DFT results

fcc Xe (space group Fm-3m)
functional: HSE06+D3
calculated band-gap energy: 7.4 eV
experiment: optical gap = 8.37 eV (n=1 exciton in vacuum-ultraviolet absorption)

Ru$_5$NiMoTi (space group #25)
functional: r2SCAN meta-GGA
V/N: 14 Å^3/atom

CsAsCl$_6$ (space group #216)
functional: PET-OMat-S (machine-learned potential)
lowest zone-center optical phonon frequency (negative if imaginary): 33.27 cm^-1

AuBa$_2$O$_2$I (space group #166)
functional: GGA-PBEsol
remark: without LO-TO splitting
maximum zone-center phonon frequency (no LO-TO splitting): 585 cm^-1

ZnCd$_4$SeTe$_4$ (space group #8)
functional: PET-MAD-S 1.6 (machine-learned potential)
Voigt–Reuss–Hill shear modulus: 15.12 GPa
VRH Young's modulus: 40.39 GPa
ν (Hill average): 0.336
longitudinal wave velocity of the polycrystalline aggregate: 3.285 km s⁻¹
v$_t$ (polycrystal): 1.635 km s⁻¹
Debye temperature from elastic constants: 171.3 K

chalcopyrite AgAlS2 (space group I-42d), +4.5% shear strain between [110] and [001]
functional: GW (G₀W₀@PBEsol)
calculated band-gap energy: 3.0 eV
experiment: unstrained AgAlS2 (I-42d): band gap = 3.13 eV (single crystal, room-temperature gap)

C14H12N2S4 (space group P-1), at 2 GPa
functional: HSE06+D3(BJ)
calculated band-gap energy: 1.6 eV

Pd$_3$Cu$_2$AuPt$_2$ (space group #12), uniaxial [010] strain of +3.6%, laterally clamped
functional: EAM (force field)
E$_{strained}$ − E$_{unstrained}$: 13.16 meV/atom
axial stress under uniaxial loading (tensile positive): 7.776 GPa

W$_3$NbS$_4$Se$_4$ (space group #44), +2% uniaxial deformation along [001]
functional: r2SCAN+D3(BJ)
density of electronic states g(E) within roughly 0.4 eV on either side of the Fermi level: 0.283 states/eV per atom
E$_{strained}$ − E$_{unstrained}$: 4.829 meV/atom
axial stress under uniaxial loading (tensile positive): 3.807 GPa

Bi$_2$Ti$_3$HfP$_2$ (space group #156)
functional: r2SCAN meta-GGA
ΔE$_f$: -0.9 eV/atom

CH$_4$N$_2$Se (space group #26)
functional: rVV10
V/N: 12 Å^3/atom

V$_4$Ag$_3$CuO$_{12}$ (space group #71), -1.5% equibiaxial strain in (001)
functional: GGA-PBEsol
maximum distance from Cu to its first-shell neighbors: 1.975 Å
ε$_⊥$ (normal to the (001) plane): 1.490 %

ZnHg$_3$Te$_4$ (space group #160)
functional: DFT-LDA
single-crystal elastic constant C44: 15.08 GPa
ν (Hill average): 0.362
longitudinal wave velocity of the polycrystalline aggregate: 3.165 km s⁻¹
v$_t$ (polycrystal): 1.472 km s⁻¹
Debye temperature from elastic constants: 155.2 K

TaCr2C (space group Cmmm)
functional: RPA@r2SCAN
remark: doubtful: it includes the strain energy of another functional's geometry
ΔE$_f$: -0.2 eV/atom

RuCu$_3$F$_7$ (space group #8)
functional: r2SCAN meta-GGA
density of electronic states g(E) within roughly 0.4 eV on either side of the Fermi level: 0.565 states/eV per atom
spin polarization near the Fermi level: -95.82 %
maximum local spin moment: 0.670 Bohr magnetons

TiHfP (space group #189), uniaxial [11-20] strain of +1%, laterally clamped
functional: rMS-RPBEl
reflectance (589 nm): 62.16 %
n at 589 nm: 2.881
589 nm extinction coefficient: 3.923
n at 193 nm: 2.169
193 nm extinction coefficient: 2.278